First-principles data

Q: What does PBEsol give for the (110) surface of ZrVC2 (space group P4/mmm) (8.9 Å film)?
A: The electronic density of states near the Fermi level (within about 0.2 eV) is 0.364 states/eV per atom.

Q: What does WC give for a film with its surfaces parallel to the (001) planes of NbTa₂Si₆ (t_film ≈ 13 Å, surface ∥ parent {0001}_hex, W replacing the outermost Ta)?
A: The electronic density of states near the Fermi level (within about 0.2 eV) is 0.465 states/eV per atom.

Task: estimate the vdW-DF2 result for GeFe2O4 (space group I41/amd).
Answer: electronic density of states near the Fermi level (within about 0.4 eV) 0.446 states/eV per atom, spin polarisation near the Fermi level -99.62 % and largest atomic spin magnetic moment 3.528 μ_B
Experiment gives GeFe2O4 (Fd-3m) an ordered moment of 4.05 μB (for Fe, 1.8 K, neutron powder diffraction).

Task: estimate the PBE+D3 result for a neutral sulfur interstitial (Sᵢ) in orthorhombic Sn₂S₃Te (space group Ima2, orthorhombic) (24-atom supercell, referenced to the pure elements) (remark: doubtful: it includes the strain energy of another functional's geometry).
Answer: formation energy 0.2 eV

Task: estimate the optB88-vdW result for Al6As2PSb3 (space group Cm).
Answer: reciprocal of the direction-averaged inverse hole effective mass 0.210 m_e, Voigt–Reuss–Hill shear modulus 35.64 GPa, aggregate Young's modulus Y (VRH) 88.78 GPa and largest normal-mode wavenumber at the simulation cell's Brillouin-zone center 385.9 cm-1

Q: What does PBE give for tetragonal ZnMg₃Se₂S₂ (space group P4/mmm, tetragonal) (remark: doubtful: it includes the strain energy of another functional's geometry)?
A: The excess enthalpy over a mechanical mixture of Pm3̄m Mg₃ZnS₄ and Pm3̄m Mg₃ZnSe₄ is 14.01 meV atom⁻¹.

Q: What does LDA give for a nitrogen-on-oxygen substitution (N_O) (site 5 of 5) in monoclinic TiSiO₄ (space group C2, monoclinic) (4.17% N doping)?
A: The net spin magnetisation per cell is 1 μ_B and the largest atomic spin magnetic moment is 0.687 μ_B.

Q: What does r²SCAN+rVV10 give for the (311) face of fcc Rh (9.1 Å thick film)?
A: The electronic density of states near the Fermi level (within about 0.2 eV) is 1.419 states/eV per atom.

Task: estimate the HSE06@PBE result for the (110) face of cubic PtZrSi (space group F4̄3m, cubic) (10.8 Å thick film) (remark: doubtful: the step to a band edge, which was taken from another method's bands, may not hold here).
Answer: computed electronic band gap 0.4 eV

Q: What does PBE give for a two-dimensional structure of rhombohedral Mn₃VO₈ (space group R3̄m, rhombohedral) (2-layer-thick film)?
A: The electronic density of states near the Fermi level (within about 0.2 eV) is 0.285 states/eV per atom, the spin polarisation near the Fermi level is 64.60 % and the largest atomic spin magnetic moment is 2.841 μ_B.

Task: estimate the PBE+D3(BJ) result for WReSe4 (space group Cm).
Answer: lattice parameter along the a axis 13.00 Å, cell parameter along the b axis 3.239 Å, lattice parameter c 5.694 Å, crystal density 9.618 g/cm^3, average nearest-neighbour interatomic distance 2.516 Å and β angle of the conventional unit cell 98.94 °

Q: What does PBE give for a neutral missing antimony atom (V_Sb) (next to 1 Ga and 3 In) in monoclinic AlGaIn₂Sb₄ (space group Pm, monoclinic) (32-atom supercell, referenced to the pure elements) (remark: doubtful)?
A: The formation energy is 1.7 eV.

Q: What does WC give for rhombohedral ZrHf₂CN (space group R3m, rhombohedral)?
A: The electronic density of states near the Fermi level (within about 0.4 eV) is 0.526 states/eV per atom.

Q: What does PET-OMAD-S (machine-learned potential) give for CaMgSi (space group Pnma)?
A: The cell volume per atom is 22 Å³ per atom.
Experiment gives it a volume of 22.68 Å³/atom (100 K, diffraction).

Q: What does r²SCANh give for Li2MgMn3O8 (space group R-3m)?
A: The computed largest energy gap near the Fermi level is 3.158 eV, the computed gap between the highest occupied and lowest unoccupied levels is 3.158 eV and the largest atomic spin magnetic moment is 2.646 μ_B.
Experiment gives Li2MgMn3O8 (cation-ordered cubic spinel, P4332) an ordered moment of 3 μB (powder, for Mn, 1.8 K, SQUID magnetisation isotherm up to 7 T).

Q: What does optB88-vdW give for a sheet of epsilon-InSe (space group P-6m2) (1 layer)?
A: The computed electronic band gap is 1.4 eV.
Experimentally, InSe (P-6m2) has an optical gap of 1.9 eV (film, 2 layers, 300 K, photoluminescence).

Task: estimate the BLYP result for hexagonal Ga₂Sr (space group P6/mmm, hexagonal).
Answer: electronic density of states near the Fermi level (within about 0.4 eV) 0.431 states/eV per atom

Task: estimate the r2SCAN result for rhombohedral Al₂Ga₃P₅ (space group R3m, rhombohedral).
Answer: computed lowest direct band-gap energy E_dir 2.167 eV

Task: estimate the PBE result for a neutral missing zirconium atom (V_Zr) in a sheet of TiZr₂Se₆ (supercell size: 36 atoms) (remark: doubtful: the moment doesn't fit the electron count, so bands are partly filled on this k-mesh).
Answer: net spin magnetisation per cell 1.5 μ_B and largest atomic spin magnetic moment 0.138 μ_B

Task: estimate the PBE result for neutral antisite lead on the cadmium sublattice (Pb_Cd) in rhombohedral CdPbTe₂ (space group R3̄m, rhombohedral) (supercell size: 28 atoms).
Answer: electronic density of states near the Fermi level (within about 0.4 eV) 0.131 states/eV per atom

Q: What does PBE+D3(BJ) give for trigonal Sn₂HfS₅Se (space group P3m1, trigonal)?
A: The computed largest energy gap near the Fermi level is 0.654 eV and the computed gap between the highest occupied and lowest unoccupied levels is 0.654 eV.

Q: What does PBEsol give for the (112̄0) face of WZ AlAs (4.0 Å thick film)?
A: The electron affinity is 3.8 eV.
In the lab, AlAs (zincblende, F-43m) shows an electron affinity of 3.5 eV (298 K).

Q: What does LDA give for the (11-20) surface of Ga3Al2Sb5 (space group R3m) (4.4 Å film)?
A: The valence band maximum below the vacuum level is 5.1 eV.

Task: estimate the PBE result for Si substituting for P in InGaPAs (space group R3m) (1 in 7).
Answer: computed gap between the highest occupied and lowest unoccupied levels 0.000 eV